Relaxed structures from a DFT study of interstitial Fe in Si2ON2 (Cmc21)

They can include metastable forms and reference structures, such as a clean host or a free molecule. Learned potentials proposed many of the starting structures, and made any amorphous part.

A periodic cell (FeN32O16Si32, charge -3, net moment 1 μB), relaxed in HSE06 with forces of up to 0.16 eV/Å left:
81
Lattice="8.8846 -5.5009 0 -8.8846 -5.5009 0 0 -5.5009 -9.712" pbc="T T T"
Si -2.878 -12.904 -9.705
Si 2.882 -12.904 -9.705
Si -2.818 -7.507 -9.707
Si 2.823 -7.506 -9.707
O 0.002 -15.382 -9.533
O -4.481 -12.682 -9.492
O 4.486 -12.686 -9.488
N -2.491 -14.45 -8.978
N 2.494 -14.449 -8.978
Fe 0.003 -11.905 -9.05
N -6.935 -11.704 -8.967
N -1.996 -11.666 -8.979
N 2.002 -11.664 -8.981
N 6.939 -11.704 -8.967
N -2.416 -8.993 -8.965
N 2.423 -8.992 -8.966
Si -2.834 -9.155 -7.325
Si 2.838 -9.155 -7.325
Si -6.024 -9.062 -7.302
Si 6.028 -9.062 -7.302
Si -1.582 -6.36 -7.298
Si 1.586 -6.36 -7.298
Si -1.232 -11.872 -7.229
Si 1.236 -11.872 -7.228
O -4.44 -9.385 -7.082
O 4.444 -9.383 -7.08
O 0.002 -6.636 -7.047
N -2.478 -7.617 -6.55
N -2.399 -13.096 -6.548
N 2.405 -13.095 -6.548
N -6.903 -10.356 -6.545
N -1.92 -10.352 -6.53
N 1.926 -10.353 -6.53
N 6.907 -10.356 -6.544
N 2.482 -7.616 -6.55
O 0.002 -12.007 -6.017
Si -1.533 -10.218 -4.878
Si 1.539 -10.218 -4.878
Si -2.879 -7.477 -4.887
Si 2.884 -7.477 -4.887
Si -6.056 -7.447 -4.901
Si 6.061 -7.447 -4.901
Si -1.584 -4.715 -4.876
Si 1.589 -4.715 -4.876
O -4.46 -7.171 -4.686
O 4.465 -7.172 -4.686
O 0.003 -4.449 -4.661
O 0.003 -9.793 -4.499
N -2.006 -11.682 -4.077
N 2.01 -11.682 -4.077
N -6.421 -8.951 -4.113
N -2.499 -8.97 -4.115
N 2.504 -8.97 -4.115
N 6.426 -8.951 -4.112
N -1.985 -6.217 -4.118
N 1.991 -6.216 -4.118
Si -2.898 -9.099 -2.448
Si 2.903 -9.099 -2.448
Si -1.573 -6.361 -2.438
Si 1.579 -6.361 -2.438
Si -7.293 -6.342 -2.435
Si 7.297 -6.342 -2.434
Si -2.81 -3.623 -2.428
Si 2.815 -3.622 -2.429
O 0.003 -6.786 -2.295
O 0.002 -12.081 -2.238
O -4.476 -9.422 -2.225
O 4.481 -9.423 -2.225
N -1.99 -10.344 -1.672
N 1.994 -10.344 -1.672
N -6.413 -7.604 -1.679
N -2.519 -7.598 -1.687
N 2.525 -7.598 -1.687
N 6.417 -7.604 -1.679
N -1.88 -4.852 -1.71
N 1.885 -4.852 -1.711
O 0.004 -3.459 -0.267
Si -7.293 -4.693 -0.011
Si 7.297 -4.693 -0.011
Si -1.222 -4.623 -0.033
Si 1.229 -4.623 -0.033

A periodic cell (FeN32O16Si32, net moment 2 μB), relaxed in DD-RSH-CAM with forces of up to 0.29 eV/Å left:
81
Lattice="8.8846 -5.5009 0 -8.8846 -5.5009 0 0 -5.5009 -9.712" pbc="T T T"
Si -2.889 -12.939 -9.692
Si 2.894 -12.939 -9.692
Si -7.299 -10.196 -9.705
Si 7.304 -10.196 -9.705
Si -2.848 -7.473 -9.702
Si 2.853 -7.472 -9.702
O 0.002 -15.344 -9.517
O -4.453 -12.648 -9.493
O 4.459 -12.649 -9.492
O 0.003 -9.497 -9.329
N -2.496 -8.991 -8.977
N 2.502 -8.991 -8.977
N -2.478 -14.442 -8.936
N 2.482 -14.441 -8.936
N -6.93 -11.699 -8.947
N -1.922 -11.716 -8.929
N 1.927 -11.715 -8.929
N 6.934 -11.699 -8.947
Si -6.007 -9.088 -7.269
Si -2.862 -9.093 -7.31
Si 2.867 -9.093 -7.31
Si 6.012 -9.088 -7.269
Si -1.569 -6.339 -7.279
Si 1.574 -6.339 -7.278
Si -1.581 -11.832 -7.247
Si 1.586 -11.832 -7.247
O 0.002 -12.11 -7.067
O -4.436 -9.35 -7.056
O 4.441 -9.35 -7.056
O 0.002 -6.59 -7.053
N -2.461 -13.096 -6.506
N 2.466 -13.096 -6.506
N -6.905 -10.342 -6.518
N -1.982 -10.339 -6.507
N 1.986 -10.339 -6.508
N 6.909 -10.342 -6.518
N -2.461 -7.599 -6.528
N 2.465 -7.599 -6.527
Si -2.867 -7.444 -4.865
Si 2.872 -7.443 -4.865
Si -1.578 -4.691 -4.854
Si 1.583 -4.691 -4.854
Si -1.576 -10.185 -4.847
Si 1.581 -10.185 -4.847
Si -6.015 -7.441 -4.846
Si 6.02 -7.441 -4.846
O 0.003 -9.929 -4.652
O -4.44 -7.179 -4.653
O 4.446 -7.179 -4.653
O 0.003 -4.441 -4.646
N -1.982 -11.679 -4.084
N 1.987 -11.679 -4.083
N -6.421 -8.93 -4.09
N -2.455 -8.925 -4.078
N 2.46 -8.925 -4.079
N 6.426 -8.93 -4.09
N -2.007 -6.176 -4.093
N 2.012 -6.176 -4.093
Si -2.862 -9.073 -2.418
Si 2.867 -9.073 -2.418
O 0.002 -6.738 -2.382
Si -7.305 -6.326 -2.422
Si -1.576 -6.315 -2.437
Si 1.58 -6.315 -2.437
Si 7.309 -6.327 -2.422
Si -2.86 -3.569 -2.427
Si 2.865 -3.569 -2.427
O 0.002 -12.079 -2.22
O -4.439 -9.326 -2.218
O 4.444 -9.325 -2.217
N -1.978 -10.333 -1.655
N 1.982 -10.333 -1.655
N -6.42 -7.58 -1.659
N 6.424 -7.581 -1.659
N -1.939 -4.814 -1.686
N 1.944 -4.813 -1.687
N -2.439 -7.581 -1.635
N 2.443 -7.581 -1.634
Fe 0.002 -6.994 -0.204
Si -1.429 -4.706 -0.028
Si 1.436 -4.704 -0.028

A periodic cell (FeN32O16Si32, charge -2, net moment 2 μB), relaxed in DD-RSH-CAM with forces of up to 0.15 eV/Å left:
81
Lattice="8.8846 -5.5009 0 -8.8846 -5.5009 0 0 -5.5009 -9.712" pbc="T T T"
O 0.003 -9.812 -9.671
O 0.003 -15.398 -9.58
O -4.461 -12.682 -9.553
O 4.466 -12.683 -9.552
N -1.941 -11.695 -9.115
N 1.946 -11.696 -9.114
N -2.472 -14.417 -8.984
N 2.477 -14.417 -8.984
N -6.912 -11.683 -8.969
N 6.917 -11.683 -8.97
N -2.446 -8.95 -8.969
N 2.452 -8.95 -8.969
Fe 0.003 -12.691 -8.835
Si -2.818 -9.14 -7.295
Si 2.823 -9.14 -7.295
Si -6.011 -9.021 -7.3
Si 6.016 -9.021 -7.3
Si -1.584 -6.318 -7.301
Si 1.588 -6.318 -7.301
Si -1.166 -11.958 -7.063
Si 1.171 -11.958 -7.063
O -4.425 -9.322 -7.122
O 4.429 -9.32 -7.122
O 0.002 -6.544 -7.106
N -2.437 -7.602 -6.55
N -2.469 -13.063 -6.506
N 2.474 -13.064 -6.507
N -1.906 -10.358 -6.529
N 1.912 -10.359 -6.529
N -6.87 -10.328 -6.548
N 6.875 -10.328 -6.548
N 2.441 -7.602 -6.55
O 0.002 -11.995 -5.8
Si -1.519 -10.215 -4.876
Si 1.524 -10.215 -4.876
Si -2.839 -7.458 -4.889
Si 2.844 -7.458 -4.889
Si -5.995 -7.42 -4.876
Si 6 -7.42 -4.876
Si -1.579 -4.671 -4.894
Si 1.585 -4.671 -4.894
O -4.41 -7.188 -4.662
O 4.415 -7.188 -4.662
O 0.003 -4.424 -4.701
O 0.003 -9.8 -4.484
N -2.058 -11.653 -4.064
N 2.062 -11.654 -4.063
N -6.419 -8.919 -4.117
N -2.455 -8.946 -4.128
N 2.46 -8.946 -4.129
N 6.425 -8.919 -4.117
N -1.96 -6.179 -4.134
N 1.966 -6.179 -4.134
Si -2.87 -9.083 -2.481
Si 2.875 -9.083 -2.481
Si -1.581 -6.325 -2.465
Si 1.586 -6.325 -2.465
Si -2.854 -3.568 -2.466
Si 2.859 -3.568 -2.466
Si -7.296 -6.316 -2.445
Si 7.3 -6.316 -2.445
O 0.002 -12.056 -2.26
O -4.448 -9.338 -2.264
O 4.453 -9.338 -2.265
O 0.002 -6.611 -2.234
N -2.001 -10.332 -1.672
N 2.005 -10.332 -1.673
N -6.441 -7.591 -1.673
N -2.482 -7.592 -1.727
N 2.487 -7.592 -1.727
N 6.445 -7.591 -1.673
N -1.968 -4.818 -1.738
N 1.973 -4.818 -1.739
Si -2.876 -7.408 -0.053
Si 2.881 -7.408 -0.053
Si -1.563 -4.701 -0.055
Si 1.569 -4.701 -0.055
Si -7.287 -4.68 -0.02
Si 7.292 -4.679 -0.02
Si -2.845 -1.96 -0.012
Si 2.85 -1.96 -0.012

A periodic cell (FeN32O16Si32, charge -3, net moment 1 μB), relaxed in DD-RSH-CAM with forces of up to 0.17 eV/Å left:
81
Lattice="8.8846 -5.5009 0 -8.8846 -5.5009 0 0 -5.5009 -9.712" pbc="T T T"
Si -2.866 -12.91 -9.696
Si 2.871 -12.909 -9.697
Si -2.824 -7.507 -9.707
Si 2.829 -7.507 -9.707
O 0.002 -15.448 -9.558
O -4.47 -12.74 -9.526
O 4.476 -12.743 -9.522
Fe 0.002 -11.92 -9.084
N -2.462 -14.448 -8.961
N 2.464 -14.446 -8.96
N -6.899 -11.698 -8.955
N -2.008 -11.671 -8.957
N 2.015 -11.669 -8.958
N 6.904 -11.698 -8.955
N -2.392 -8.977 -8.955
N 2.398 -8.976 -8.954
Si -2.825 -9.153 -7.323
Si 2.829 -9.152 -7.322
Si -6.02 -9.061 -7.295
Si 6.025 -9.061 -7.295
Si -1.585 -6.353 -7.296
Si 1.589 -6.352 -7.296
Si -1.237 -11.879 -7.219
Si 1.241 -11.879 -7.219
O -4.432 -9.333 -7.113
O 4.437 -9.331 -7.111
O 0.002 -6.573 -7.092
N -2.38 -13.112 -6.531
N 2.386 -13.111 -6.533
N -6.873 -10.365 -6.529
N -1.934 -10.358 -6.519
N 1.939 -10.359 -6.519
N 6.877 -10.365 -6.529
N -2.446 -7.625 -6.539
N 2.449 -7.624 -6.538
O 0.002 -11.978 -6.03
Si -1.533 -10.223 -4.872
Si 1.539 -10.223 -4.872
Si -6.06 -7.456 -4.896
Si -2.879 -7.488 -4.886
Si 2.884 -7.488 -4.886
Si 6.065 -7.457 -4.896
Si -1.588 -4.726 -4.87
Si 1.593 -4.725 -4.87
O -4.462 -7.233 -4.715
O 4.467 -7.233 -4.715
O 0.003 -4.521 -4.693
O 0.003 -9.828 -4.519
N -2.022 -11.681 -4.07
N 2.027 -11.681 -4.07
N -2.475 -8.966 -4.099
N 2.48 -8.965 -4.098
N -6.452 -8.945 -4.1
N 6.457 -8.946 -4.099
N -2.02 -6.214 -4.107
N 2.025 -6.214 -4.107
Si -2.892 -9.09 -2.439
Si 2.897 -9.09 -2.438
Si -7.294 -6.336 -2.432
Si -1.579 -6.347 -2.438
Si 1.584 -6.346 -2.438
Si 7.298 -6.336 -2.432
Si -2.812 -3.612 -2.428
Si 2.816 -3.611 -2.428
O 0.002 -12.031 -2.259
O -4.474 -9.357 -2.256
O 4.478 -9.358 -2.255
O 0.002 -6.71 -2.328
N -2.013 -10.35 -1.661
N 2.016 -10.35 -1.661
N -6.436 -7.605 -1.67
N -2.481 -7.602 -1.673
N 2.486 -7.601 -1.673
N 6.44 -7.606 -1.67
N -1.911 -4.852 -1.699
N 1.917 -4.852 -1.7
O 0.004 -3.469 -0.312
Si -7.29 -4.702 -0.006
Si 7.294 -4.702 -0.007
Si -1.221 -4.607 -0.047
Si 1.228 -4.608 -0.048

A periodic cell (FeN32O16Si32, charge -3, net moment 3 μB), relaxed in DD-RSH-CAM with forces of up to 0.18 eV/Å left:
81
Lattice="8.8846 -5.5009 0 -8.8846 -5.5009 0 0 -5.5009 -9.712" pbc="T T T"
Si -2.906 -12.889 -9.698
Si 2.911 -12.888 -9.698
Si -2.789 -7.508 -9.706
Si 2.795 -7.506 -9.706
O 0.002 -15.389 -9.563
O -4.507 -12.751 -9.529
O 4.512 -12.756 -9.524
Fe 0.003 -12.248 -9.148
N -2.468 -14.43 -8.963
N 2.47 -14.429 -8.963
N -6.921 -11.686 -8.957
N -2.054 -11.652 -8.955
N 6.925 -11.687 -8.957
N 2.059 -11.649 -8.957
N 2.369 -8.973 -8.951
N -2.361 -8.973 -8.95
Si -2.814 -9.151 -7.323
Si 2.819 -9.15 -7.324
Si -6.013 -9.053 -7.293
Si 6.017 -9.054 -7.292
Si -1.583 -6.349 -7.293
Si 1.587 -6.349 -7.293
Si -1.233 -11.888 -7.222
Si 1.236 -11.888 -7.222
O -4.424 -9.33 -7.12
O 4.428 -9.328 -7.117
O 0.002 -6.571 -7.079
N -2.397 -13.107 -6.528
N 2.402 -13.106 -6.529
N -6.87 -10.36 -6.533
N -1.925 -10.358 -6.519
N 1.929 -10.358 -6.52
N 6.874 -10.361 -6.531
N -2.445 -7.621 -6.535
N 2.449 -7.621 -6.535
O 0.002 -11.972 -6.023
Si -1.531 -10.225 -4.871
Si 1.536 -10.225 -4.872
Si -6.055 -7.452 -4.894
Si -2.877 -7.484 -4.882
Si 2.882 -7.484 -4.882
Si 6.061 -7.453 -4.893
Si -1.587 -4.716 -4.872
Si 1.592 -4.716 -4.873
O -4.458 -7.226 -4.705
O 4.464 -7.226 -4.705
O 0.003 -4.512 -4.691
O 0.002 -9.823 -4.514
N -2.025 -11.677 -4.065
N 2.03 -11.678 -4.065
N -2.475 -8.965 -4.101
N 2.48 -8.965 -4.102
N -6.448 -8.942 -4.099
N 6.453 -8.943 -4.097
N -2.011 -6.209 -4.109
N 2.016 -6.209 -4.109
Si -2.898 -9.085 -2.442
Si 2.903 -9.085 -2.442
Si -7.296 -6.327 -2.431
Si -1.579 -6.35 -2.438
Si 1.585 -6.35 -2.439
Si 7.3 -6.327 -2.43
Si -2.804 -3.611 -2.424
Si 2.809 -3.61 -2.425
O 0.002 -12.017 -2.254
O -4.479 -9.356 -2.252
O 4.483 -9.356 -2.251
O 0.003 -6.735 -2.305
N -2.015 -10.341 -1.66
N 2.018 -10.34 -1.661
N -6.45 -7.605 -1.671
N -2.494 -7.596 -1.67
N 2.5 -7.595 -1.67
N 6.455 -7.605 -1.67
N -1.907 -4.857 -1.703
N 1.913 -4.857 -1.704
O 0.004 -3.491 -0.334
Si -7.289 -4.685 -0.008
Si 7.292 -4.686 -0.007
Si -1.214 -4.624 -0.044
Si 1.222 -4.624 -0.045

A periodic cell (FeN32O16Si32, charge -4), relaxed in DD-RSH-CAM with forces of up to 0.12 eV/Å left:
81
Lattice="8.8846 -5.5009 0 -8.8846 -5.5009 0 0 -5.5009 -9.712" pbc="T T T"
Si -2.856 -12.907 -9.694
Si 2.86 -12.906 -9.694
Si -2.823 -7.522 -9.702
Si 2.829 -7.52 -9.703
O 0.002 -15.478 -9.563
O -4.469 -12.753 -9.538
O 4.474 -12.756 -9.534
N -2.467 -14.455 -8.963
N 2.47 -14.453 -8.963
Fe 0.003 -11.813 -9.011
N -6.89 -11.7 -8.952
N -2.026 -11.666 -8.954
N 2.032 -11.662 -8.957
N 6.895 -11.701 -8.952
N -2.383 -8.983 -8.955
N 2.39 -8.982 -8.955
Si -2.824 -9.161 -7.327
Si 2.828 -9.161 -7.327
Si -6.029 -9.049 -7.294
Si 6.033 -9.05 -7.293
Si -1.589 -6.358 -7.295
Si 1.594 -6.358 -7.295
Si -1.195 -11.869 -7.231
Si 1.197 -11.869 -7.23
O -4.438 -9.32 -7.119
O 4.442 -9.319 -7.116
O 0.002 -6.573 -7.097
N -2.37 -13.108 -6.528
N 2.376 -13.107 -6.529
N -6.872 -10.367 -6.532
N -1.963 -10.365 -6.502
N 1.967 -10.365 -6.502
N 6.876 -10.368 -6.532
N -2.447 -7.629 -6.535
N 2.451 -7.628 -6.535
O 0.001 -11.916 -5.969
Si -1.526 -10.235 -4.875
Si 1.531 -10.235 -4.875
Si -6.067 -7.456 -4.903
Si -2.881 -7.492 -4.883
Si 2.887 -7.492 -4.884
Si 6.072 -7.456 -4.902
Si -1.592 -4.727 -4.872
Si 1.598 -4.727 -4.872
O -4.467 -7.242 -4.713
O 4.472 -7.242 -4.713
O 0.003 -4.533 -4.699
O 0.003 -9.807 -4.5
N -2.028 -11.683 -4.058
N 2.033 -11.683 -4.058
N -2.472 -8.968 -4.099
N 2.478 -8.968 -4.099
N -6.455 -8.944 -4.1
N 6.46 -8.944 -4.099
N -2.04 -6.208 -4.109
N 2.045 -6.208 -4.109
Si -2.885 -9.086 -2.441
Si 2.89 -9.086 -2.441
O 0.003 -6.726 -2.437
Si -7.292 -6.337 -2.426
Si -1.571 -6.344 -2.438
Si 1.577 -6.343 -2.439
Si 7.296 -6.338 -2.425
Si -2.81 -3.615 -2.428
Si 2.815 -3.615 -2.429
O 0.002 -12.026 -2.258
O -4.47 -9.349 -2.261
O 4.475 -9.349 -2.26
N -2.017 -10.352 -1.657
N 2.021 -10.352 -1.657
N -6.433 -7.607 -1.669
N -2.469 -7.604 -1.673
N 2.475 -7.603 -1.673
N 6.438 -7.608 -1.669
N -1.918 -4.854 -1.706
N 1.923 -4.854 -1.707
O 0.004 -3.456 -0.351
Si -7.287 -4.705 -0.002
Si 7.291 -4.705 -0.002
Si -1.183 -4.633 -0.043
Si 1.191 -4.634 -0.044

A periodic cell (FeN32O16Si32, charge -4, net moment 2 μB), relaxed in DD-RSH-CAM:
81
Lattice="8.8846 -5.5009 0 -8.8846 -5.5009 0 0 -5.5009 -9.712" pbc="T T T"
Si -2.92 -12.892 -9.693
Si 2.925 -12.892 -9.694
Si -2.767 -7.525 -9.708
Si 2.772 -7.524 -9.709
O 0.002 -15.409 -9.567
O -4.532 -12.799 -9.563
O 4.537 -12.803 -9.557
Fe 0.003 -12.043 -9.111
N -2.48 -14.442 -8.966
N 2.482 -14.44 -8.967
N -6.925 -11.69 -8.958
N 6.93 -11.691 -8.958
N -2.198 -11.619 -8.93
N 2.205 -11.615 -8.934
N -2.346 -8.971 -8.938
N 2.354 -8.97 -8.938
Si -1.242 -11.858 -7.253
Si 1.245 -11.856 -7.252
Si -2.825 -9.154 -7.325
Si 2.83 -9.152 -7.324
Si -6.022 -9.043 -7.296
Si 6.027 -9.044 -7.295
Si -1.584 -6.352 -7.294
Si 1.589 -6.352 -7.294
O -4.435 -9.322 -7.115
O 4.439 -9.32 -7.111
O 0.002 -6.576 -7.073
N -2.387 -13.109 -6.519
N 2.392 -13.107 -6.52
N -6.873 -10.36 -6.536
N -1.961 -10.356 -6.504
N 1.966 -10.356 -6.504
N 6.877 -10.361 -6.535
N -2.454 -7.619 -6.536
N 2.458 -7.617 -6.536
O 0.002 -11.925 -6.026
Si -1.524 -10.23 -4.878
Si 1.53 -10.229 -4.878
Si -6.062 -7.456 -4.895
Si -2.879 -7.488 -4.882
Si 2.885 -7.487 -4.881
Si 6.067 -7.456 -4.895
Si -1.589 -4.726 -4.874
Si 1.594 -4.725 -4.874
O -4.463 -7.233 -4.697
O 4.468 -7.233 -4.697
O 0.003 -4.522 -4.695
O 0.003 -9.808 -4.502
N -2.021 -11.68 -4.064
N 2.026 -11.68 -4.064
N -2.473 -8.967 -4.099
N 2.478 -8.966 -4.099
N -6.454 -8.948 -4.101
N 6.459 -8.949 -4.1
N -2.02 -6.212 -4.109
N 2.025 -6.212 -4.109
Si -2.897 -9.083 -2.442
Si 2.902 -9.083 -2.442
O 0.003 -6.738 -2.363
Si -1.579 -6.351 -2.432
Si 1.584 -6.35 -2.432
Si -7.295 -6.327 -2.431
Si 7.299 -6.327 -2.431
Si -2.799 -3.616 -2.425
Si 2.804 -3.615 -2.426
O 0.002 -12.006 -2.255
O -4.48 -9.352 -2.264
O 4.485 -9.353 -2.263
N -2.02 -10.344 -1.659
N 2.023 -10.343 -1.659
N -6.466 -7.611 -1.676
N -2.495 -7.6 -1.67
N 2.501 -7.6 -1.671
N 6.47 -7.611 -1.676
N -1.919 -4.862 -1.706
N 1.924 -4.862 -1.707
O 0.005 -3.525 -0.333
Si -7.288 -4.684 -0.005
Si -1.217 -4.668 -0.017
Si 1.226 -4.669 -0.017
Si 7.292 -4.685 -0.005

A periodic cell (FeN32O16Si32, charge -1, atomic moments summing to 1 μB), relaxed in r2SCAN with forces of up to 0.14 eV/Å left:
81
Lattice="8.8846 -5.5009 0 -8.8846 -5.5009 0 0 -5.5009 -9.712" pbc="T T T"
Si -2.869 -12.899 -9.705
Si 2.874 -12.899 -9.705
Si -7.307 -10.162 -9.684
Si 7.313 -10.162 -9.684
Si -1.578 -10.143 -9.709
Si 1.584 -10.143 -9.709
Si -2.862 -7.389 -9.708
Si 2.868 -7.389 -9.708
O 0.003 -15.265 -9.451
O -4.438 -12.565 -9.474
O 4.445 -12.565 -9.475
O 0.003 -9.868 -9.521
N -2.513 -14.411 -8.954
N 2.519 -14.41 -8.954
N -6.959 -11.678 -8.983
N -1.945 -11.655 -8.954
N 1.95 -11.656 -8.953
N 6.965 -11.678 -8.983
N -2.507 -8.91 -8.961
N 2.513 -8.91 -8.961
O 0.003 -7.668 -7.653
Si -1.222 -6.527 -7.386
Si 1.227 -6.526 -7.386
Si -1.575 -11.8 -7.281
Si 1.579 -11.8 -7.281
Si -5.986 -9.046 -7.279
Si -2.829 -9.024 -7.272
Si 2.833 -9.024 -7.272
Si 5.99 -9.046 -7.279
O 0.002 -12.158 -7.045
O -4.408 -9.334 -7.014
O 4.412 -9.333 -7.013
Fe 0.002 -4.808 -6.823
N -2.524 -13.017 -6.533
N 2.527 -13.017 -6.532
N -1.927 -10.292 -6.526
N 1.931 -10.293 -6.526
N -6.916 -10.248 -6.516
N 6.92 -10.248 -6.516
N -2.42 -7.527 -6.53
N 2.425 -7.527 -6.531
Si -1.572 -10.144 -4.853
Si 1.577 -10.145 -4.853
Si -5.985 -7.386 -4.859
Si -2.828 -7.377 -4.886
Si 2.833 -7.377 -4.886
Si 5.99 -7.386 -4.859
Si -1.608 -4.642 -4.852
Si 1.613 -4.643 -4.851
O 0.003 -9.853 -4.584
O -4.408 -7.066 -4.63
O 4.414 -7.066 -4.63
O 0.003 -4.253 -4.626
N -1.971 -11.647 -4.094
N 1.976 -11.648 -4.093
N -6.362 -8.893 -4.089
N -2.475 -8.888 -4.099
N 2.48 -8.888 -4.099
N 6.367 -8.893 -4.089
N -1.937 -6.142 -4.079
N 1.942 -6.143 -4.079
Si -2.843 -9.045 -2.427
Si 2.848 -9.045 -2.427
Si -7.304 -6.299 -2.423
Si -1.575 -6.288 -2.413
Si 1.579 -6.288 -2.413
Si 7.309 -6.299 -2.423
Si -2.891 -3.541 -2.422
Si 2.895 -3.541 -2.422
O 0.002 -12.14 -2.214
O -4.417 -9.372 -2.18
O 4.421 -9.373 -2.18
O 0.002 -6.594 -2.162
N -1.923 -10.284 -1.665
N 1.928 -10.285 -1.665
N -6.368 -7.537 -1.677
N -2.484 -7.539 -1.664
N 2.489 -7.539 -1.663
N 6.373 -7.537 -1.678
N -1.969 -4.784 -1.667
N 1.974 -4.785 -1.667

A periodic cell (FeN32O16Si32, charge -3, atomic moments summing to 0.7 μB), relaxed in r2SCAN:
81
Lattice="8.8846 -5.5009 0 -8.8846 -5.5009 0 0 -5.5009 -9.712" pbc="T T T"
O -0.003 -15.214 -9.58
O -4.478 -12.574 -9.503
O 4.474 -12.575 -9.503
O -0.002 -9.908 -9.513
N -2.526 -14.408 -8.973
N 2.52 -14.407 -8.973
N -7.006 -11.654 -8.994
N -1.984 -11.662 -8.959
N 1.98 -11.661 -8.958
N 7.001 -11.655 -8.995
N -2.48 -8.9 -8.966
N 2.476 -8.9 -8.966
O -0.003 -7.555 -7.55
Si -1.591 -11.808 -7.295
Si 1.587 -11.807 -7.295
Si -6.007 -9.089 -7.279
Si 6.002 -9.09 -7.279
Si -2.824 -9 -7.281
Si 2.819 -8.999 -7.281
Si -1.238 -6.387 -7.314
Si 1.231 -6.387 -7.314
O -0.002 -12.12 -7.093
O -4.406 -9.325 -7.061
O 4.401 -9.322 -7.057
N -2.504 -13.046 -6.551
N 2.501 -13.045 -6.55
Fe -0.003 -4.641 -6.63
N -6.875 -10.331 -6.543
N -1.945 -10.296 -6.541
N 1.94 -10.295 -6.541
N 6.869 -10.334 -6.544
N -2.436 -7.511 -6.54
N 2.43 -7.51 -6.54
Si -1.585 -10.139 -4.871
Si 1.581 -10.139 -4.871
Si -6.032 -7.439 -4.87
Si 6.027 -7.44 -4.871
Si -2.844 -7.349 -4.896
Si 2.839 -7.348 -4.896
Si -1.254 -4.64 -4.812
Si 1.249 -4.639 -4.812
O -0.002 -9.851 -4.617
O -4.448 -7.116 -4.64
O 4.444 -7.113 -4.643
N -1.972 -11.648 -4.119
N 1.968 -11.647 -4.118
N -6.479 -8.91 -4.123
N -2.488 -8.888 -4.123
N 2.484 -8.887 -4.124
N 6.472 -8.911 -4.124
N -1.933 -6.154 -4.098
N 1.928 -6.154 -4.097
O -0.002 -4.486 -3.614
Si -2.885 -9.028 -2.46
Si 2.88 -9.028 -2.46
Si -2.827 -3.556 -2.476
Si 2.822 -3.555 -2.476
Si -7.3 -6.288 -2.447
Si -1.544 -6.287 -2.447
Si 1.539 -6.287 -2.447
Si 7.295 -6.288 -2.447
O -4.467 -9.338 -2.255
O 4.461 -9.339 -2.254
O -0.003 -12.054 -2.223
O -0.003 -6.712 -2.079
N -1.989 -10.285 -1.691
N 1.983 -10.285 -1.691
N -6.42 -7.551 -1.686
N 6.415 -7.552 -1.687
N -2.51 -7.533 -1.687
N 2.505 -7.533 -1.686
N -2.002 -4.817 -1.65
N 1.998 -4.817 -1.651
Si -2.9 -7.402 -0.018
Si 2.895 -7.402 -0.018
Si -1.591 -4.658 -0.006
Si 1.586 -4.657 -0.006
Si -7.311 -4.643 -0.01
Si 7.305 -4.644 -0.01
Si -2.817 -1.878 -0.003
Si 2.813 -1.877 -0.002
